Within DFT-LDA, Mo1 Se7 Te1 W3 in P3m1 (+1% uniaxial strain along [1-100]) is found to have a calculated minimum direct band gap of 0.917 eV.
Hf2 S6 Zr1 in R-3 (+1% biaxial strain in the (0001) plane) was studied in PBE+D3(BJ), where its calculated minimum direct band gap equals 1.516 eV.
zinkosite (anhydrous zinc sulfate) (-3% biaxial strain in the (100) plane) was studied in DFT-LDA, where its calculated minimum direct band gap equals 3.817 eV.
CaCl2-type calcium bromide in Pnnm was studied in PBEsol0, where its calculated minimum direct band gap equals 6.587 eV.
Within GW (G₀W₀@PBE), TiSiO4 in P-3m1 is found to have a calculated minimum direct band gap of 5.803 eV.
A sheet of Al2NCl (+0.75% biaxial strain in its plane) was studied in HSE06+D3(BJ), where its calculated minimum direct band gap equals 3.587 eV.
lanthanum niobate in P-4m2 was studied in HSE06@PBE, where its calculated minimum direct band gap equals 3.980 eV. Experimentally, LaNbO4 (monoclinic fergusonite, C2/c) has a band gap of 4.35 eV (powder, UV-vis diffuse reflectance).
As2 Ga3 P1 in P3m1 (+1.5% biaxial strain in the (0001) plane) was studied in r2SCAN meta-GGA, where its calculated minimum direct band gap equals 0.835 eV.
Si7 Sn1 in Cm was studied in HSE06 hybrid DFT, where its calculated minimum direct band gap equals 1.048 eV.
Within GW (G₀W₀@PBE), rutile stannic oxide is found to have a calculated minimum direct band gap of 1.806 eV. Measurements on it find a band gap of 3.6 eV (bulk).
SnSiC2 in P3m1 was studied in GLLB-SC, where its calculated minimum direct band gap equals 2.685 eV.
Within DFT (PBE), Ge1 O8 Si3 in C2 (on the lattice of SnSi3O8) is found to have a calculated minimum direct band gap of 4.316 eV.